{"compound": "O4 Tc1 Ti1", "space_group": "C2/m", "method": "HSE06", "calculated direct gap E_g^dir [eV]": 2.18}
{"compound": "Sr3PbSe4", "space_group": "I4/mmm", "method": "HSE06", "calculated direct gap E_g^dir [eV]": 2.14, "calculated E_g (with SOC) [eV]": 1.43}
{"compound": "O5 V2", "space_group": "P2₁/m", "system": "spin polarisation off", "method": "r²SCAN+rVV10", "calculated direct gap E_g^dir [eV]": 2.10, "lab value": "O5 V2 (Pmmn): smallest direct gap = 2.3 eV (powder, diffuse reflectance)"}
{"compound": "GdScO3", "space_group": "Pnma", "method": "HSE06", "calculated direct gap E_g^dir [eV]": 6.18, "calculated E_g (with SOC) [eV]": 6.16}
{"compound": "claudetite (As2O3)", "space_group": "P21/c", "method": "HSE06+D3", "calculated direct gap E_g^dir [eV]": 5.27, "ρ_calc [g cm⁻³]": 4.31, "formation energy ΔE_cp relative to the most competing phases [meV atom⁻¹]": -113, "lab value": "band gap = 4.0 eV (monoclinic), density = 4020 kg/m³ (monoclinic (claudetite II))"}
{"compound": "Al1 La2 Se5", "space_group": "C2/m", "method": "r²SCAN+rVV10", "calculated direct gap E_g^dir [eV]": 1.18}
{"compound": "Cr4 O20 Si3 Ti5", "space_group": "C2", "method": "r²SCAN+U", "calculated direct gap E_g^dir [eV]": 1.57}
{"compound": "Ge1 Hf2 N4", "space_group": "Pbam", "method": "r2SCAN", "calculated direct gap E_g^dir [eV]": 0.32}